Calculated properties

## WPt₂SSe₅ (P3m1)
HSE06 results
density of states within about 0.2 eV of the Fermi level: 0.109 states/eV per atom

## Sr₂Cr₃As₂O₂ (I4̄m2), biaxial ε_∥ = -2%, (001) plane
HSEsol results
density of states within about 0.2 eV of the Fermi level: 0.262 states/eV per atom
spin polarisation near the Fermi level: 28.77 %
largest spin moment on one atom: 3.532 μB
energy relative to the unstrained cell: 8.417 meV/atom
mean in-plane stress, positive in tension: -3.853 GPa
measured: unstrained Sr2Cr3As2O2 (I4/mmm): ordered moment 2.19 μB (for Cr, 4 K, neutron powder diffraction)

## IrC (P6₃/mmc), cell parameters taken from IrB
WC results
density of states within about 0.2 eV of the Fermi level: 0.743 states/eV per atom

## MgScY (I4mm)
BEEF-vdW results
remark: doubtful: the average over energy may be far from the value at the Fermi level itself, and can even change the other way
density of states within about 0.2 eV of the Fermi level: 1.583 states/eV per atom

## AlMo₄ (I4/m)
BLYP results
density of states within about 0.2 eV of the Fermi level: 0.618 states/eV per atom

## Y3AlN (Pm-3m)
HSE06 results
density of states within about 0.2 eV of the Fermi level: 0.347 states/eV per atom

## tetra-auricupride (AuCu)
r²SCAN results
density of states within about 0.2 eV of the Fermi level: 0.289 states/eV per atom
mean Fermi velocity: 9.869 10⁵ m/s

## HfPt₂Ga (P6₃/mmc)
WC results
density of states within about 0.2 eV of the Fermi level: 0.426 states/eV per atom

## Ti₄ZnInO₂ (P6̄m2), biaxial ε_∥ = -1.2%, (101̄0) plane
HISS results
density of states within about 0.2 eV of the Fermi level: 0.414 states/eV per atom
energy relative to the unstrained cell: 4.027 meV/atom
mean in-plane stress, positive in tension: -4.093 GPa

## La₂ScCu (P4mm), cell parameters taken from La₂ScAg
N12 results
density of states within about 0.2 eV of the Fermi level: 1.647 states/eV per atom
mean Fermi velocity: 2.181 10⁵ m/s
Drude plasma energy (mean over directions): 3.310 eV
Drude plasma energy (in the basal plane): 3.540 eV
Drude plasma energy (along c): 2.795 eV
resistivity times mean free path, ρλ (mean over directions): 13.36 10⁻¹⁶ Ω m²

## Ti₅Cu (Cmmm)
MGGAC results
density of states within about 0.2 eV of the Fermi level: 1.255 states/eV per atom

## Ga₂Al₂PBi₃ (R3m)
LDA results
density of states within about 0.2 eV of the Fermi level: 0.081 states/eV per atom

## Rh3Al5 (Cmm2), on the lattice of Ag3Al5
PBEsol results
density of states within about 0.2 eV of the Fermi level: 0.500 states/eV per atom

## La₆Al₂NO (Fm3̄m)
r²SCAN results
remark: doubtful
density of states within about 0.2 eV of the Fermi level: 0.473 states/eV per atom

## Mg₂Sc₆C (Fm3̄m)
LDA results
remark: doubtful: the average over energy may be far from the value at the Fermi level itself, and can even change the other way
density of states within about 0.2 eV of the Fermi level: 1.402 states/eV per atom

## LaCo2Al (R-3m)
AM05+SOC results
density of states within about 0.2 eV of the Fermi level: 1.347 states/eV per atom
largest spin moment on one atom: 0.847 μB
largest orbital moment on one atom, in size: 0.044 μB

## Ta₂Ru (P3̄m1)
r²SCAN results
density of states within about 0.2 eV of the Fermi level: 0.353 states/eV per atom
Drude plasma energy (mean over directions): 4.596 eV
Drude plasma energy (in the basal plane): 4.462 eV
Drude plasma energy (along c): 4.853 eV
resistivity times mean free path, ρλ (mean over directions): 15.07 10⁻¹⁶ Ω m²
resistivity times mean free path, ρλ (in the basal plane): 16.28 10⁻¹⁶ Ω m²

## Fe₂Ga₂Ge (P3̄m1)
AM05 results
remark: not the ground state
density of states within about 0.2 eV of the Fermi level: 1.074 states/eV per atom
spin polarisation near the Fermi level: -61.99 %
largest spin moment on one atom: 1.296 μB

## GdIr₂Ga₂ (I4/mmm), +1% uniaxial strain parallel to [001]
r²SCAN results
density of states within about 0.2 eV of the Fermi level: 0.461 states/eV per atom
spin polarisation near the Fermi level: -11.39 %
largest spin moment on one atom: 7.156 μB
energy relative to the unstrained cell: 0.860 meV/atom
uniaxial stress, positive in tension: 1.472 GPa

## SnGe (P63mc), -1% uniaxial strain along [0001]
PBEsol+SOC results
density of states within about 0.2 eV of the Fermi level: 0.037 states/eV per atom

## Rh₂Ni₂Mg₃In (Fmmm), biaxial ε_∥ = +3%, (100) plane
r²SCAN results
density of states within about 0.2 eV of the Fermi level: 0.264 states/eV per atom
energy relative to the unstrained cell: 15.02 meV/atom
mean in-plane stress, positive in tension: 5.452 GPa

## Ge₈SiC (Imm2), biaxial ε_∥ = -3.6%, (001) plane
vdW-DF-C09 results
density of states within about 0.2 eV of the Fermi level: 0.104 states/eV per atom
energy relative to the unstrained cell: 24.38 meV/atom
mean in-plane stress, positive in tension: -5.634 GPa

## Ir₅Ni (P4/mmm)
OFR2 results
density of states within about 0.2 eV of the Fermi level: 1.009 states/eV per atom

## GeCu3 (P63/mmc)
r²SCAN results
density of states within about 0.2 eV of the Fermi level: 0.268 states/eV per atom